DFT results

CoMo (space group Pmma)
functional: WC
mean density of states in a window of roughly ±0.4 eV centred on E_F: 1.004 states/eV per atom

orthorhombic NbKO₃, under 7.5 GPa pressure
functional: r²SCAN
remark: doubtful
hole eff. mass (directional harmonic avg.): 1.442 m_0

SnMn₃ (space group P6₃/mmc)
functional: PBEsol+DMFT
maximum dynamically screened moment of a d shell in the paramagnetic state: 2.025 μ_B
maximum instantaneous local moment of a d shell: 2.692 μ_B

AlBN₂ (space group R3m), constrained to the GaBN₂ lattice
functional: HSE
calculated electronic band gap: 4.40 eV

ZrSnSe2Te2 (space group P2/m)
functional: HSE06+D3(BJ)
atomic volume: 27.4 Å³/atom

In₃PdIrHf₃ (space group P6̄), biaxially strained by +2% in the (112̄0) plane
functional: r²SCAN
remark: doubtful
strain energy: 9.188 meV atom⁻¹

Al₂Cr₃MoC₂ (space group P3m1)
functional: GGA-PBEsol
B_0: 203 GPa

Se₇O₆F₃₀ (space group R3̄)
functional: GGA-PBEsol
calculated lowest direct band-gap energy E_dir: 2.093 eV

VTa₇C₄ (space group Pm)
functional: PET-MAD-S 1.6 (machine-learned potential)
G_VRH: 133.5 GPa
E_Hill: 340.0 GPa
Poisson's ratio (Voigt–Reuss–Hill average): 0.273
polycrystalline longitudinal sound velocity: 5.508 km/s
polycrystalline shear wave velocity: 3.077 km/s
θ_D^el: 429.4 K

stannite-type InMn₂CuSe₄, -1% [110] uniaxial strain
functional: HSE
calculated lowest direct band-gap energy E_dir: 1.892 eV
hole eff. mass (directional harmonic avg.): 0.589 m_0
largest local spin magnetic moment μ_spin: 4.508 μ_B
strain energy: 0.407 meV atom⁻¹
uniaxial stress (+ tensile, − compressive): -0.522 GPa

NbPtSe2Te2 (space group P-3m1)
functional: r²SCAN
mean density of states in a window of roughly ±0.2 eV centred on E_F: 0.399 states/eV per atom

CuGeF6 (space group R-3)
functional: PET-OMat-S (machine-learned potential)
remark: without LO-TO splitting
maximum zone-center phonon frequency (no LO-TO splitting): 582 1/cm

Al₄AgCoRu₃ (space group Fmm2), biaxially strained by +2.4% in the (001) plane
functional: HSE
remark: doubtful: the average over energy may be far from the value at the Fermi level itself, and can even change the other way
mean density of states in a window of roughly ±0.2 eV centred on E_F: 0.284 states/eV per atom

PbLi₂Dy (space group Fm3̄m)
functional: PBEsol+U
calculated electronic band gap: 0.00 eV

AlFe₃Mo₂ (space group P4/mmm)
functional: PET-OMat-S (machine-learned potential)
B_0: 176 GPa

Au₃CuNi₂Pt₆Co₄ (space group P1)
functional: MACE-MPA-0 (machine-learned potential)
atomic volume: 14.3 Å³/atom

HfPd2Se6 (space group C2/m)
functional: rVV10
atomic volume: 23.9 Å³/atom

Pb3Si3C8 (space group R3m)
functional: MACE-MPA-0 (machine-learned potential)
remark: doubtful: it relaxed to a cell whose proportions differ from the given one's by over 8%; without LO-TO splitting
maximum zone-center phonon frequency (no LO-TO splitting): 1018 1/cm

VPO₅ (space group P4₂/mbc)
functional: r²SCAN
atomic volume: 12.8 Å³/atom
lab value: VPO5 (Pnma): volume 11.87 Å³/atom (diffraction)

Co4NiAg3 (space group R-3m), on the lattice of Co4NiCu3
functional: r²SCAN
calculated electronic band gap: 0.00 eV

Pb₅MgO₆ (space group P4mm), under 3 GPa pressure
functional: rev-vdW-DF2
m_e*: 0.31 m_0

CrMnF₆ (space group R3̄)
functional: r²SCAN
net magnetic moment μ: 0.88 μB per atom

Y3Rh2LiIn3 (space group P-62m)
functional: v2-sregTM
mean density of states in a window of roughly ±0.2 eV centred on E_F: 0.576 states/eV per atom

Mg4ZnS5 (space group R3m)
functional: r²SCAN
m_e*: 0.27 m_0